Comparing methods with experiment: formation energy

### HgS (P3121)
| source | value | notes |
|---|---|---|
| DFT (PBE) | -0.422 eV/atom | calculated |
| hybrid DFT (HSE06) | -0.246 eV/atom | calculated |
| rev-vdW-DF2 | -0.111 eV/atom | calculated |
| DFT-LDA | -0.263 eV/atom | calculated |
| PET-OMAD-S (machine-learned potential) | -0.078 eV/atom | calculated |
| DFT (PBEsol) | -0.068 eV/atom | calculated |
| SevenNet-l3i5 (machine-learned potential) | 0.029 eV/atom | calculated |
| experiment | -58.2 kJ/mol, or -0.302 eV/atom | formation enthalpy, α (cinnabar), 298 K |
| experiment | -58 kJ/mol, or -0.301 eV/atom | formation enthalpy, α |

### NiAs-type PdTe
| source | value | notes |
|---|---|---|
| rev-vdW-DF2 | -0.342 eV/atom | calculated |
| hybrid DFT (HSE06) | -0.476 eV/atom | calculated |
| DFT-LDA | -0.386 eV/atom | calculated |
| r2SCAN-L | -0.32 eV/atom | calculated |
| SCAN+rVV10 | -0.421 eV/atom | calculated |
| DFT (PBEsol) | -0.379 eV/atom | calculated |
| rSCAN | -0.347 eV/atom | calculated |
| DFT (PBE) | -0.351 eV/atom | calculated |
| experiment | -37.7 kJ/mol, or -0.195 eV/atom | formation enthalpy, kotulskite, 298.15 K |
| experiment | -39 kJ/mol, or -0.2 eV/atom | formation enthalpy, 298 K |

### NaB3O5 (P21/c)
| source | value | notes |
|---|---|---|
| r2SCAN+D3 | -2.565 eV/atom | calculated |
| PET-OMat (a learned potential that was trained on PBE), at its own relaxed structure and not DFT's | -2.396 eV/atom | calculated |
| PBE0 | -2.49 eV/atom | calculated |
| DFT (PBEsol) | -2.443 eV/atom | calculated |
| PET-OMATPES (a learned potential that was trained on r2SCAN), at its own relaxed structure and not DFT's | -2.54 eV/atom | calculated |
| DFT (PBE) | -2.389 eV/atom | calculated |
| LAK | -2.529 eV/atom | calculated |
| DFT (r2SCAN) | -2.554 eV/atom | calculated |
| experiment | -2299.1 kJ/mol, or -2.6476 eV/atom | formation enthalpy, monoclinic, 298 K |

### BN (F-43m)
| source | value | notes |
|---|---|---|
| PBE0 | -1.29 eV/atom | calculated |
| DFT (PBEsol) | -1.389 eV/atom | calculated |
| r2SCAN+rVV10 | -1.387 eV/atom | calculated |
| DFT (PBE) | -1.204 eV/atom | calculated |
| DFT-LDA | -1.572 eV/atom | calculated |
| r2SCAN0 | -1.384 eV/atom | calculated |
| revTPSS | -1.194 eV/atom | calculated |
| AM05 | -1.269 eV/atom | calculated |
| experiment | -266.9 kJ/mol, or -1.383 eV/atom | formation enthalpy, powder, 298.15 K, fluorine bomb calorimetry |

### cubic Ag2O (Pn-3m)
| source | value | notes |
|---|---|---|
| DFT (PBE) | -0.09 eV/atom | calculated |
| WC | -0.077 eV/atom | calculated |
| DFT (r2SCAN) | -0.148 eV/atom | calculated |
| r2SCAN+U | -0.197 eV/atom | calculated |
| DFT (PBEsol) | -0.075 eV/atom | calculated |
| hybrid DFT (HSE06) | -0.064 eV/atom | calculated |
| DFT-LDA | -0.134 eV/atom | calculated |
| revPBE | -0.066 eV/atom | calculated |
| experiment | -31.1 kJ/mol, or -0.107 eV/atom | formation enthalpy, 298.15 K |
| experiment | -31.05 kJ/mol, or -0.1073 eV/atom | formation enthalpy, 298.15 K |

### tungstenite (WS2) (P63/mmc)
| source | value | notes |
|---|---|---|
| DFT-LDA | -1.079 eV/atom | calculated |
| vdW-DF3-opt2 | -0.904 eV/atom | calculated |
| optB86b-vdW | -0.894 eV/atom | calculated |
| r2SCAN+D4 | -0.921 eV/atom | calculated |
| vdW-DF-cx | -1.031 eV/atom | calculated |
| DFT (r2SCAN) | -0.907 eV/atom | calculated |
| r2SCAN+rVV10 | -0.916 eV/atom | calculated |
| rev-vdW-DF2 | -0.966 eV/atom | calculated |
| experiment | -259.41 kJ/mol, or -0.89619 eV/atom | formation enthalpy, 298 K |
| experiment | -259.4 kJ/mol, or -0.8962 eV/atom | formation enthalpy, C7, 298.15 K |
| experiment | -62 kcal/mol, or -0.896 eV/atom | formation enthalpy, 298 K |

### Zr3Si (P42/n)
| source | value | notes |
|---|---|---|
| r2SCAN+D3(BJ) | -0.629 eV/atom | calculated |
| r2SCAN+rVV10 | -0.606 eV/atom | calculated |
| PET-MAD-S 1.6 (machine-learned potential) | -0.613 eV/atom | calculated |
| MACE-MPA-0 (machine-learned potential) | -0.562 eV/atom | calculated |
| DFT (PBEsol) | -0.615 eV/atom | calculated |
| DFT (r2SCAN) | -0.596 eV/atom | calculated |
| experiment | -52 kcal/mol, or -0.564 eV/atom | formation enthalpy, single crystal, 298.15 K |

### NaHg2 (P6/mmm)
| source | value | notes |
|---|---|---|
| DFT (PBEsol) | -0.265 eV/atom | calculated |
| PET-OMat-S (machine-learned potential) | -0.246 eV/atom | calculated |
| DFT (r2SCAN) | -0.27 eV/atom | calculated |
| DFT (PBE) | -0.252 eV/atom | calculated |
| experiment | -18.5 kcal/mol, or -0.267 eV/atom | formation enthalpy |

### As2Te3 (C2/m)
| source | value | notes |
|---|---|---|
| PET-OMat-S+D3(BJ) (machine-learned potential) | -0.022 eV/atom | calculated |
| PBE+D3(BJ) | -0.013 eV/atom | calculated |
| HSE06+D3 | -0.007 eV/atom | calculated |
| experiment | -9 kcal/mol, or -0.078 eV/atom | formation enthalpy, 298 K |
| experiment | -37.7 kJ/mol, or -0.0781 eV/atom | formation enthalpy, monoclinic, 298.15 K |
| experiment | -38 kJ/mol, or -0.0788 eV/atom | formation enthalpy |
| experiment | -37.656 kJ/mol, or -0.078056 eV/atom | formation enthalpy, 298.15 K |

### rhombohedral SbI3 (R-3)
| source | value | notes |
|---|---|---|
| PBE0 | -0.386 eV/atom | calculated |
| DFT (PBE) | -0.364 eV/atom | calculated |
| hybrid DFT (HSE06) | -0.38 eV/atom | calculated |
| DFT-LDA | -0.316 eV/atom | calculated |
| DFT (r2SCAN) | -0.391 eV/atom | calculated |
| PBE+D3(BJ) | -0.669 eV/atom | calculated |
| LAK | -0.342 eV/atom | calculated |
| DFT (PBEsol) | -0.335 eV/atom | calculated |
| experiment | -100.4 kJ/mol, or -0.2601 eV/atom | formation enthalpy, hexagonal, 298 K |
| experiment | -100 kJ/mol, or -0.259 eV/atom | formation enthalpy, 298 K |

### SbF3 (Ama2)
| source | value | notes |
|---|---|---|
| DFT (r2SCAN) | -2.482 eV/atom | calculated |
| r2SCAN0 | -2.519 eV/atom | calculated |
| revPBE+D3 | -2.228 eV/atom | calculated |
| hybrid DFT (HSE06) | -2.381 eV/atom | calculated |
| DFT (PBEsol) | -2.311 eV/atom | calculated |
| PBE0 | -2.392 eV/atom | calculated |
| optB88-vdW | -2.451 eV/atom | calculated |
| revPBE | -2.25 eV/atom | calculated |
| experiment | -915.5 kJ/mol, or -2.372 eV/atom | formation enthalpy, orthorhombic, 298 K |
| experiment | -909 kJ/mol, or -2.36 eV/atom | formation enthalpy, 298 K |
| experiment | -217.2 kcal/mol, or -2.355 eV/atom | formation enthalpy, 298 K |
| experiment | -216.5 kcal/mol, or -2.347 eV/atom | formation enthalpy |

### Al2Si2O5(OH)4 (P1)
| source | value | notes |
|---|---|---|
| r2SCAN+rVV10 | -2.462 eV/atom | calculated |
| r2SCAN+D4 | -2.454 eV/atom | calculated |
| experiment | -983.5 kcal/mol, or -2.509 eV/atom | formation enthalpy, kaolinite |
| experiment | -4098.6 kJ/mol, or -2.4988 eV/atom | formation enthalpy, kaolinite, 298 K |

### Sr2SiO4 (Pnma)
| source | value | notes |
|---|---|---|
| hybrid DFT (HSE06) | -3.095 eV/atom | calculated |
| DFT (r2SCAN) | -3.244 eV/atom | calculated |
| experiment | -2305 kJ/mol, or -3.413 eV/atom | formation enthalpy, orthorhombic, 298 K |
| experiment | -2270.5 kJ/mol, or -3.3617 eV/atom | formation enthalpy, 298 K |

### Li2C2 (Immm)
| source | value | notes |
|---|---|---|
| DFT (PBE) | 0.001 eV/atom | calculated |
| DFT (r2SCAN) | -0.078 eV/atom | calculated |
| the RPA on formation and cohesion (on r2SCAN's orbitals) | -0.17 eV/atom | calculated |
| DFT (PBEsol) | 0.053 eV/atom | calculated |
| PET-OMat-S (machine-learned potential) | -0.063 eV/atom | calculated |
| MS1 | -0.093 eV/atom | calculated |
| WC | 0.107 eV/atom | calculated |
| hybrid DFT (HSE06) | -0.008 eV/atom | calculated |
| experiment | -59 kJ/mol, or -0.153 eV/atom | formation enthalpy |
| experiment | -59.5 kJ/mol, or -0.154 eV/atom | formation enthalpy, orthorhombic, 298.15 K |

### Rb2IrCl6 (Fm-3m)
| source | value | notes |
|---|---|---|
| r2SCAN+rVV10 | -1.517 eV/atom | calculated |
| experiment | -290.9 kcal/mol, or -1.402 eV/atom | formation enthalpy, 298 K |

### Bi2Se3 (R-3m)
| source | value | notes |
|---|---|---|
| HSE06+D3 | -0.42 eV/atom | calculated |
| DFT (PBEsol) | 0.006 eV/atom | calculated |
| DFT (r2SCAN) | 0.095 eV/atom | calculated |
| PET-OMat-S (machine-learned potential) | 0.084 eV/atom | calculated |
| PET-OMAD-S (machine-learned potential) | -0.007 eV/atom | calculated |
| DFT-LDA | -0.364 eV/atom | calculated |
| experiment | -145.5 kJ/mol, or -0.3016 eV/atom | formation enthalpy, 298.15 K |
| experiment | -33.9 kcal/mol, or -0.294 eV/atom | formation enthalpy, 298 K, vapour pressure |
| experiment | -33.5 kcal/mol, or -0.291 eV/atom | formation enthalpy, 298 K, high-temperature calorimetry |